Calculated properties

[hybrid DFT (HSE06)] WSTe (P2/m, #10), on the lattice of TiSTe: density of states within about 0.2 eV of the Fermi energy = 0.319 states/eV per atom
[r2SCAN+D3(BJ)] C4H21NO6 (P2_1/m, #11), at 0.5 GPa (remark: doubtful: two programs disagree under rVV10): mean atomic volume = 7.4 Å^3/atom; vs lab value: C4H21NO6 (P21/m) at ambient pressure: volume 8.44 Å³/atom (190 K, diffraction)
[hybrid DFT (HSE06)] hexagonal diamond silicon (P6_3/mmc, #194): calculated lowest direct bandgap = 1.683 eV, harmonic mean of the directional hole effective masses = 0.260 m_e; vs lab value: Si (Fd-3m): smallest direct gap 3.4 eV (298 K, at Γ); Si (diamond, Fd-3m): hole mass 0.5 m_e (298 K)
[DFT-LDA] NbRu5C4 (P4/mmm): formation energy per atom = 0.75 eV atom⁻¹
[hybrid DFT (HSE06)] rubidium hexafluorotantalate (R-3m, #166): calculated bandgap energy = 8.53 eV
[DFT (r2SCAN)] Y2AsPO6 (R3m): electron band mass = 1.05 m_e
[MACE-MPA-0 (machine-learned potential)] RuCo5Cu2 (P-6m2) (remark: without LO-TO splitting): highest-frequency Γ mode without LO–TO splitting = 233 cm-1
[DFT (PBEsol)] Y5O7 (C2/m, #12), +4.5% uniaxial strain along [010]: density of states within about 0.4 eV of the Fermi energy = 0.169 states/eV per atom, elastic strain energy = 19.64 meV/atom, σ_uniaxial (tensile > 0) = 10.25 GPa
[DFT (PBEsol)] Ni4Y3Ge4 (Immm, #71): min. optical phonon freq. at Γ (imag. as negative) = 86.94 cm-1
[HSE12] Al4Ga2As5P (P3m1, #156): strong-absorption onset (α = 10 μm⁻¹) = 3.492 eV, R at 589 nm = 26.46 %, index of refraction at 589 nm = 3.118, extinction coefficient at 589 nm = 0.002, index of refraction at 193 nm = 2.159, extinction coefficient at 193 nm = 3.094
[DFT (r2SCAN)] hcp nickel: mean atomic volume = 10.6 Å^3/atom; vs lab value: Ni (Fm-3m): volume 10.94 Å³/atom (293 K, diffraction)
[DFT (PBEsol)] SnCo4U (F-43m, #216): mean atomic volume = 13.4 Å^3/atom
[r2SCAN+rVV10] CrPdSe4 (P2/m, #10), spins ferromagnetic (remark: doubtful: it includes the strain energy of another functional's geometry): formation energy per atom = -0.48 eV atom⁻¹
[hybrid DFT (HSE06)] L12 Ir3Ti (Pm-3m, #221), at 2 GPa: density of states within about 0.2 eV of the Fermi energy = 0.483 states/eV per atom, average Fermi velocity = 5.769 10⁵ m/s
[PBEsol+DMFT] RhCoNb6 (Pm-3, #200): maximum dynamically screened moment of a d shell in the paramagnetic state = 0.328 Bohr magnetons, instantaneous d-shell moment (maximum over sites) = 1.735 Bohr magnetons, effective mass enhancement = 1.244
[DFT (r2SCAN)] ordered InTe0.5S0.5 (Ima2, #46), -1.2% biaxial strain in the (001) plane: elastic strain energy = 1.363 meV/atom, average in-plane stress (tensile positive) = -0.606 GPa